Q: What does DFT-PBEsol give for HfNbP2 (P-6m2) (uniaxial strain ∥ [1-100]: +1.5%)?
A: The lattice constant a is 3.628 Å, the lattice constant c is 11.88 Å, the density is 8.250 g/cm³, the mean distance to the nearest neighbour is 2.517 Å, the shortest distance from P to its first shell of neighbours is 2.461 Å and the longest distance from P to its first shell of neighbours is 2.665 Å.

Q: What does DFT-PBEsol give for InGa2P3 (I-4m2) (-2.4% uniaxial strain along [100])?
A: The lowest optical phonon at the zone centre (negative if imaginary) is 70.18 cm⁻¹.

Q: What does SevenNet-0 (machine-learned potential) give for Fe2Co3Pt3 (P-4m2)?
A: The formation energy is -0.12 eV per atom.

Task: estimate the GFN1-xTB (tight binding) result for ordered Ge0.25Si0.75 (P-4m2) (remark: without LO-TO splitting).
Answer: highest zone-center phonon 436 cm⁻¹
In experiments on Ge0.25Si0.75 (diamond-type random alloy, Fd-3m), the highest zone-centre phonon is 502 cm⁻¹ (film, 300 K, Raman scattering).

Task: estimate the DFT-PBEsol result for Au2In3Sb (R3m) (-1% biaxial strain parallel to (0001)).
Answer: volume 23.7 Å³ per atom

Task: estimate the DFT (r2SCAN) result for YTaO4 (P21/c).
Answer: volume 13.1 Å³ per atom
When YTaO4 (P2/c) is measured, the volume is 12.25 Å³/atom (diffraction).

Q: What does DFT-PBE give for SiO2 (P6422)?
A: The formation energy is -2.64 eV per atom.
Experiment gives SiO2 (amorphous, vitreous) a formation enthalpy of -903.49 kJ/mol (298 K).

Task: estimate the PBE+U result for La3Fe5ZrO14 (P321).
Answer: largest spin moment on one atom 4.230 μB